We ran PBE+D3(BJ) on InBAs$_{2}$ in R3 and found that its E$_{f}$ is 0.39 eV/atom.

We ran WC on RuSbS in P2$_{1}$/c and found that its average electron effective mass is 0.63 mₑ.

We ran LDA on Ca$_{2}$Mg$_{4}$AsBi$_{3}$ in Cm and found that its E$_{f}$ is -0.70 eV/atom.

We ran PBE on CaCrO4 in I41/amd (+0.75% biaxial strain in the (001) plane) and found that its strain perpendicular to the (001) plane is -0.375 %.

When ordered Hf$_{0.2}$Ti$_{0.8}$Se$_{2}$ in P$\bar{3}$m1 ([1$\bar{1}$00] axis strained uniaxially by +0.75%) is calculated with PBE+D3(BJ), the N(E) within ~0.4 eV of E$_{F}$ is 0.296 states/eV per atom, the energy relative to the unstrained structure is 0.335 meV atom⁻¹ and the uniaxial stress σ (positive in tension) is 0.811 GPa.

We ran PBE on Co$_{2}$Ir in P3m1 (biaxial ε$_{∥}$ = -1%, (0001) plane) and found that its strain perpendicular to the (0001) plane is 0.600 %.

We ran BLYP on Al$_{4}$Rh in R$\bar{3}$m and found that its N(E) within ~0.2 eV of E$_{F}$ is 0.487 states/eV per atom.

When NaLiCr2F8 in Immm (+0.8% biaxial strain in the (100) plane) is calculated with MACE-MPA-0 (machine-learned potential), the average volume per atom is 13.0 A^3/atom.

We ran PBEsol on Fe5Co2Ni3 in P2/m (+2% uniaxial strain along [010]) and found that its unit-cell parameter a is 6.068 Å, its lattice parameter b is 2.531 Å, its c-axis lattice parameter is 7.291 Å, its ρ$_{calc}$ is 8.768 g/cm^3, its average nearest-neighbor distance is 2.463 Å and its shortest Co–neighbor distance in the first coordination shell is 2.458 Å.

We ran GFN1-xTB (tight binding) on Ge5Si3 in R3m and found that its reciprocal of the direction-averaged inverse hole effective mass is 0.142 mₑ.

When MoW$_{2}$TaN$_{4}$ in Amm2 is calculated with PW91 (remark: doubtful: it includes the strain energy of another functional's geometry), the E$_{f}$ is -0.47 eV/atom.

When MgGeN2 in P3m1 (+2% biaxial strain in the (0001) plane) is calculated with PBEsol, the unit-cell parameter a is 3.273 Å, the c-axis lattice parameter is 5.316 Å, the ρ$_{calc}$ is 4.206 g/cm^3, the average nearest-neighbor distance is 1.890 Å, the shortest Ge–neighbor distance in the first coordination shell is 1.765 Å and the maximum first-shell bond length around germanium is 1.765 Å. In experiments on unstrained MgGeN2 (Pna21), the density is 4.41 g/cm³ (X-ray density, X-ray powder diffraction).

When ReTaNb$_{2}$ in P2/m is calculated with BLYP (remark: doubtful: it includes the strain energy of another functional's geometry), the E$_{f}$ is -0.12 eV/atom.

We ran LDA on Al$_{5}$TaC$_{4}$Si$_{2}$ in P$\bar{3}$m1 and found that its average volume per atom is 11.9 A^3/atom.

We ran RPBE on TaIrO4 in P21/c and found that its E$_{f}$ is -1.78 eV/atom.

When Hg2MgTe3 in Imm2 is calculated with PET-OMat-S (machine-learned potential), the wavenumber of the lowest-lying optical phonon at the Brillouin zone centre (negative if imaginary) is 23.53 cm-1.

When Si$_{2}$GeO$_{6}$ in C222 (+2% (001) biaxial strain, out-of-plane dimension fixed) is calculated with LDA, the calculated band gap is 4.31 eV.

We ran PBE on high-temperature clinoenstatite (magnesium metasilicate) (biaxial ε$_{∥}$ = +1.5%, (001) plane) and found that its average volume per atom is 11.4 A^3/atom. Experiment gives unstrained MgSiO3 (Pbca) a volume of 10.40 Å³/atom (diffraction).

When Co$_{6}$WTa in P$\bar{6}$m2 (biaxial ε$_{∥}$ = +1%, (10$\bar{1}$0) plane) is calculated with PBE, the c-axis lattice parameter is 4.166 Å, the ρ$_{calc}$ is 12.51 g/cm^3, the average nearest-neighbor distance is 2.488 Å, the shortest Ta–neighbor distance in the first coordination shell is 2.557 Å, the maximum first-shell bond length around tantalum is 2.602 Å and the strain perpendicular to the (10$\bar{1}$0) plane is -0.724 %.

We ran PET-OMAD-S (machine-learned potential) on antifluorite potassium oxide ([111] axis strained uniaxially by +1.6%) (remark: without LO-TO splitting) and found that its top zone-centre optical mode is 199 cm-1.

When rock-salt BaS in Fm-3m (-2% uniaxial strain along [001]) is calculated with r2SCAN, the calculated band gap is 2.43 eV. Experiment gives unstrained BaS (Fm-3m) a band gap of 3.78 eV.

We ran PBE on OsAl2 in I4/mmm and found that its wavenumber of the lowest-lying optical phonon at the Brillouin zone centre (negative if imaginary) is 242.6 cm-1.

We ran PBEsol on cubic lead titanate in Pm$\bar{3}$m (external pressure of 12 GPa) (remark: doubtful) and found that its average electron effective mass is 0.61 mₑ.

When wurtzite BeO in P63mc (-0.5% biaxial strain in the (0001) plane) is calculated with LDA, the energy relative to the unstrained structure is 0.592 meV atom⁻¹ and the average in-plane normal stress (+ tensile, − compressive) is -2.884 GPa.